Simulation summary

rev-vdW-DF2 predicts that a two-dimensional (2D) nanosheet of monoclinic CuFeCl$_{4}$ [C2/m] (2 monolayers) has a density of states within about 0.2 eV of the Fermi energy of 0.609 states/eV per atom, a spin polarisation in the vicinity of the Fermi level of -94.85 % and a maximum site-projected spin moment of 3.666 μB.
RPBE predicts that orthorhombic Ga [Cmce] has a density of states within about 0.2 eV of the Fermi energy of 0.217 states/eV per atom and an average Fermi velocity of 7.889 10⁵ m/s.
PBE+D3 gives the (10$\bar{1}$0) face of lithium-intercalated graphite (LiC$_{6}$) (film 11.2 angstroms in thickness) a density of states within about 0.2 eV of the Fermi energy of 0.281 states/eV per atom.
DFT-PBEsol gives the (001) surface of Hf2TiN3 [Immm] (4.7 Å film) a density of states within about 0.2 eV of the Fermi energy of 0.723 states/eV per atom.
DFT-PBEsol predicts that the (100) face of orthorhombic FeNiB$_{2}$ [Pmn2$_{1}$] (film 7.7 angstroms in thickness) (remark: doubtful) has a density of states within about 0.2 eV of the Fermi energy of 0.460 states/eV per atom.
r2SCAN+SOC predicts that a (11-20) film of Ta2BP (about 8 Å thick (on the ordered crystal's own axes), with Al for the outermost B) has a density of states within about 0.2 eV of the Fermi energy of 0.569 states/eV per atom.
optB88-vdW predicts that a two-dimensional (2D) nanosheet of monoclinic NbWS$_{4}$ [Cm] (1-layer) has a density of states within about 0.2 eV of the Fermi energy of 0.461 states/eV per atom.
DFT-PBEsol predicts that a (100) film of WMoSi4 (about 8 Å thick ({001} on the underlying tetragonal axes), with As for the outermost Si) has a density of states within about 0.2 eV of the Fermi energy of 0.720 states/eV per atom.
r2SCAN+rVV10 predicts that the (111) face of cubic AcH$_{2}$ [Fm$\bar{3}$m] (film 6.7 angstroms in thickness) (remark: doubtful) has a density of states within about 0.2 eV of the Fermi energy of 0.550 states/eV per atom.
BLYP predicts that monoclinic Ru$_{2}$Cu$_{3}$Al$_{5}$ [C2/m] has a density of states within about 0.2 eV of the Fermi energy of 0.369 states/eV per atom.
DFT-PBEsol predicts that a film with its surfaces parallel to the (001) planes of Co$_{3}$Se$_{4}$ (roughly 11 Å in thickness, outermost Se sites occupied by Te) has a density of states within about 0.2 eV of the Fermi energy of 0.877 states/eV per atom.
DFT-PBE gives the (1 0 0) face of Pt1 Re2 Ru1 Si2 [Pmn21] (5.9 Å film) a density of states within about 0.2 eV of the Fermi energy of 0.638 states/eV per atom.
vdW-DF-cx predicts that the (110) surface of Ni2GeSi [Pmm2] (9.1 Å film) has a density of states within about 0.2 eV of the Fermi energy of 0.283 states/eV per atom.
As measured, Pt3Fe (Pm-3m) has an ordered moment of 3.3 μB (for Fe, neutron diffraction). DFT-PBEsol predicts that L12 Pt$_{3}$Fe [Pm$\bar{3}$m] (remark: not the ground state) has a density of states within about 0.2 eV of the Fermi energy of 1.143 states/eV per atom, an average Fermi velocity of 2.971 10⁵ m/s, a spin polarisation in the vicinity of the Fermi level of -40.50 % and a maximum site-projected spin moment of 3.144 μB.
optB88-vdW gives rhombohedral ordered TiCl$_{1.5}$Br$_{1.5}$ [R3] a density of states within about 0.2 eV of the Fermi energy of 0.731 states/eV per atom, a spin polarisation in the vicinity of the Fermi level of 99.99 % and a maximum site-projected spin moment of 0.897 μB.
DFT-PBE gives orthorhombic TaNbW$_{2}$Mo$_{2}$ [Amm2] a density of states within about 0.2 eV of the Fermi energy of 0.478 states/eV per atom.
rev-vdW-DF2 gives the (110) face of tetragonal YPbPS [P4/mmm] (film 11.6 angstroms in thickness) (remark: doubtful) a density of states within about 0.2 eV of the Fermi energy of 0.074 states/eV per atom.
DFT (LDA) predicts that Li5In4 [P-3m1] has a density of states within about 0.2 eV of the Fermi energy of 0.167 states/eV per atom.
DFT-r2SCAN predicts that the (001) surface of MgCuAl2 [Cmcm] (10.6 Å film) has a density of states within about 0.2 eV of the Fermi energy of 0.388 states/eV per atom.
DFT-PBE gives the (010) surface of WCrGe2Si2 [Amm2] (9.1 Å film) (remark: doubtful) a density of states within about 0.2 eV of the Fermi energy of 0.792 states/eV per atom.
DFT (LDA) predicts that Au has a density of states within about 0.2 eV of the Fermi energy of 0.279 states/eV per atom and an average Fermi velocity of 13.47 10⁵ m/s.
DFT-PBEsol predicts that the (11-20) surface of HfZrCO [R3m] (6.5 Å film) has a density of states within about 0.2 eV of the Fermi energy of 0.556 states/eV per atom.
DFT-PBEsol predicts that the (100) face of C54 TiSi$_{2}$ [Fddd] (film 3.6 angstroms in thickness) has a density of states within about 0.2 eV of the Fermi energy of 0.641 states/eV per atom.
DFT-r2SCAN gives the (010) face of monoclinic TaNb$_{3}$AsP$_{3}$ [Cm] (film 6.7 angstroms in thickness) a density of states within about 0.2 eV of the Fermi energy of 0.535 states/eV per atom.
DFT-PBE predicts that the (100) surface of Cu3Sn [Pmmn] (8.7 Å film) has a density of states within about 0.2 eV of the Fermi energy of 0.353 states/eV per atom.
DFT-PBEsol gives the (0001) face of C40 VSi$_{2}$ [P6$_{2}$22] (film 6.3 angstroms in thickness) a density of states within about 0.2 eV of the Fermi energy of 0.803 states/eV per atom, a spin polarisation in the vicinity of the Fermi level of -3.92 % and a maximum site-projected spin moment of 0.807 μB.
DFT-PBE predicts that the (11$\bar{2}$0) face of rhombohedral Au$_{2}$In$_{3}$Sn [R3m] (film 4.6 angstroms in thickness) has a density of states within about 0.2 eV of the Fermi energy of 0.491 states/eV per atom.
DFT (LDA) predicts that the (110) face of cubic PbGe [F$\bar{4}$3m] (film 11.4 angstroms in thickness) (remark: doubtful) has a density of states within about 0.2 eV of the Fermi energy of 0.278 states/eV per atom.
DFT-PBEsol predicts that tetragonal TiTaRu$_{2}$ [P4/mmm] has a density of states within about 0.2 eV of the Fermi energy of 0.838 states/eV per atom and an average Fermi velocity of 2.938 10⁵ m/s.
DFT-PBEsol predicts that the (101) face of tetragonal Zr$_{2}$Ni [I4/mcm] (film 6.0 angstroms in thickness) has a density of states within about 0.2 eV of the Fermi energy of 1.204 states/eV per atom.
RPBE gives a film with its surfaces parallel to the (001) planes of MnP (roughly 9 Å in thickness, outermost P sites occupied by As) a density of states within about 0.2 eV of the Fermi energy of 0.691 states/eV per atom, a spin polarisation in the vicinity of the Fermi level of -12.12 % and a maximum site-projected spin moment of 2.566 μB.
DFT-PBEsol gives a (110) film of Mo (about 9 Å thick, with Nb for the outermost Mo) a density of states within about 0.2 eV of the Fermi energy of 0.733 states/eV per atom.